Simulation summary

| compound | symmetry | system | functional | remark | result | experiment |
|---|---|---|---|---|---|---|
| AlB2-type HfB2 | - | - | PET-OMAD-S (machine-learned potential) | - | volume 10 Å³/atom | volume 9.90 Å³/atom (diffraction) |
| CaAl2Si2-type BaMg2As2 | No. 164 | - | PBEsol | - | bulk modulus 49 GPa | - |
| ordered Ti0.5Zr0.5C | No. 141 | - | PBEsol | - | phonon-limited resistivity at 300 K 20 μΩ cm | - |
| La4PSe3 | No. 221 | - | PBEsol | doubtful | energy of mixing from LaSe and LaP in the Fm-3m structure -35.82 meV/atom | - |
| Ta2IrCu | No. 139 | - | PBEsol | - | lowest optical phonon at the zone centre (negative if imaginary) 103.7 cm⁻¹; resistivity from phonons at 300 K (in the basal plane) 23.24 μΩ cm; resistivity from phonons at 300 K (along c) 22.52 μΩ cm; electron-phonon coupling constant λ 0.622; electrons' mean free path at 300 K 4.506 nm | - |
| vacancy-ordered double perovskite Rb2PdBr6 | - | - | r2SCAN | - | volume 32 Å³/atom | volume 27.94 Å³/atom (diffraction) |
| NbSiAs | No. 129 | (001) biaxial strain, ε = -3.6% | PBEsol | doubtful: the k-mesh, or the interpolation on it, may be too coarse | resistivity from phonons at 300 K (in the basal plane) 24.02 μΩ cm; resistivity from phonons at 300 K (along c) 39.82 μΩ cm; electron-phonon coupling constant λ 0.149; electrons' mean free path at 300 K 19.15 nm | unstrained NbSiAs (P4/nmm): resistivity 410 μΩ cm (300 K) |
| SrFI | P4/nmm | - | PBEsol | - | mean electron effective mass 0.38 m_e | - |
| NaPCO | R3m | - | LAK | - | volume 20 Å³/atom | - |
| NiS | No. 194 | at the lattice parameters of NiSe | PBEsol | - | mean distance to the nearest neighbour 2.463 Å; mean distance from the S site to its 6 nearest neighbours 2.463 Å | - |
| O3-NaRhO2 | - | - | PBEsol | - | elastic constant C33 162.7 GPa; elastic constant C44 57.62 GPa; Poisson's ratio (Hill average) 0.270; longitudinal speed of sound in a polycrystal 6.052 km/s; transverse speed of sound in a polycrystal 3.395 km/s; elastic Debye temperature 509.2 K | - |
| VMoN | No. 109 | - | PBEsol | - | phonon-limited resistivity at 300 K 32 μΩ cm | - |